Calculated properties

r2SCAN+rVV10 run on TiGeTe4 (space group Cmc2_1, No. 36) finished: net magnetic moment = 0.0 μB per atom
HSE06 run on Ba3Ge4Se (space group Pnma, No. 62) finished: calculated band gap = 1.5 eV
r²SCAN run on PtGe3O8 (space group P2) finished: volume = 10 Å³ per atom
r2SCAN+U, scaled to measurement run on Mg2ZnO3 (space group Immm) finished: energy of Mn²⁺'s emission from r2SCAN+U = 1.69 eV
r²SCAN run on B5C2N5(001) (space group P2/c, No. 13) finished: ionization potential = 4.7 eV
PBEsol ΔSCF, scaled to measurement run on Rb2Y3BO4N2 (space group P6_3/mmc, No. 194) finished: estimated energy of Ce³⁺'s lowest 4f-5d absorption = 2.40 eV
HSE06 run on HgSi7(P2O7)8 (space group P-3, No. 147) finished: calculated band gap = 1.9 eV
r²SCAN run on PdIn2 (space group Im-3m, No. 229), neutral Pd vacancy defect finished: change of the net moment by a vacancy = 0.00 μB